DFT results

## Fe7C3 (space group Pnma)
r²SCAN+rVV10 results
elastic modulus C33: 412 GPa
elastic modulus C44: 102 GPa
elastic modulus C66: 71.9 GPa

## beta-Bi2Mo2O9
revPBE results
average volume per atom: 16.4 Å3/atom
experiment: volume = 14.81 Å³/atom (diffraction)

## α-Co2Si
vdW-DF2 results
a-axis lattice constant: 5.075 Å
b-axis lattice constant: 3.774 Å
lattice parameter c: 7.141 Å
experiment: a = 4.918, b = 3.738, c = 7.109 Å (diffraction, on the paper's own axes)

## bowieite (Rh2S3)
SCAN results
computed band gap: 0.61 eV
experiment: band gap = 0.8 eV (300 K, thermal activation)

## alpha-Sr3(PO4)2 (space group R-3m)
BEEF-vdW results
average volume per atom: 13.4 Å3/atom
experiment: volume = 12.76 Å³/atom (300 K, diffraction)

## BaCrO4 (space group Pnma), based on the r2SCAN crystal structure
GLLB-SC results
computed band gap: 4.19 eV
experiment: band gap = 2.63 eV

## Tl3PS4 (space group Pnma), on the r2SCAN+rVV10 structure
G0W0@r²SCAN results
computed band gap: 3.12 eV
experiment: band gap = 2.0 eV (from S K emission and absorption edges, error 0.2 eV, X-ray emission and absorption)

## Ni2MnIn (space group Fm-3m)
LAK results
magnetization M: 1.38 Bohr magnetons per atom
experiment: saturation moment per atom = 1.1 μB (powder, ground-state spontaneous magnetisation)

## HgIn2Te4 (space group I-42m)
SCAN results
elastic modulus C33: 38.8 GPa
elastic modulus C44: 18.8 GPa
elastic modulus C66: 24.5 GPa
experiment: C33 = 44.7 GPa (defect stannite, single crystal, ultrasonic pulse superposition), C44 = 21.4 GPa (defect stannite, single crystal, 77 K, ultrasonic), C66 = 24.1 GPa (defect stannite, single crystal, 77 K, ultrasonic)

## body-centered tetragonal In
revPBE+D3 results
average volume per atom: 25.7 Å3/atom
experiment: volume = 26.02 Å³/atom (diffraction)

## BaMn2P2 (space group I4/mmm)
DFT-r2SCAN results
shear modulus (isotropic average): 36.2 GPa
isotropic Young's modulus: 88.9 GPa
isotropic Poisson ratio ν: 0.229
elastic modulus C11: 126 GPa
elastic modulus C12: 14.1 GPa
elastic modulus C13: 30.8 GPa

## scheelite-type SrMoO4 (space group I4_1/a)
RPBE results
E_form: -2.46 eV atom⁻¹
experiment: formation enthalpy = -1561.1 kJ/mol (298 K)

## ZnWO4 (space group P2/c)
B3LYP results
bulk elastic modulus: 129 GPa
experiment: bulk modulus = 145 GPa (wolframite, powder, high-pressure x-ray diffraction)

## PrNi5 (space group P6/mmm)
rev-vdW-DF2 results
average volume per atom: 14.0 Å3/atom
experiment: volume = 14.12 Å³/atom (diffraction)

## HgCr2S4 (space group Fd-3m)
AM05 results
remark: without LO-TO splitting
highest phonon wavenumber at q = 0 (without LO–TO splitting): 370 1/cm

## hetaerolite (ZnMn2O4)
RPBE results
remark: in its own antiferromagnetic order
magnetization M: 0.00 Bohr magnetons per atom

## Rb3Nb2AsSe11 (space group Cc)
MS2 results
computed smallest direct gap: 1.56 eV

## SiS2-type BeBr2
r²SCAN-L results
average volume per atom: 28.1 Å3/atom
experiment: volume = 26.77 Å³/atom (diffraction)

## hexagonal CrSi2
revPBE results
average volume per atom: 12.0 Å3/atom
experiment: volume = 12.02 Å³/atom (diffraction)

## NaCl-type NdN, based on the r2SCAN crystal structure
G0W0@HSE06 results
remark: 4f levels left out
computed smallest direct gap: 0.97 eV

## rock-salt PbTe (space group Fm-3m)
r²SCAN+rVV10 results
elastic modulus C33: 125 GPa
elastic modulus C44: 15.3 GPa
elastic modulus C66: 15.3 GPa
experiment: C44 = 13.22 GPa (single crystal, 300 K)

## Heusler Mn2VAl (space group Fm-3m)
RPBE results
average volume per atom: 12.6 Å3/atom

## Tl2SnS3 (space group C2/m)
OFR2 results
E_form: -0.45 eV atom⁻¹

## CuP2 (space group P2_1/c)
r²SCAN+rVV10 results
average volume per atom: 15.8 Å3/atom
experiment: volume = 16.14 Å³/atom (diffraction)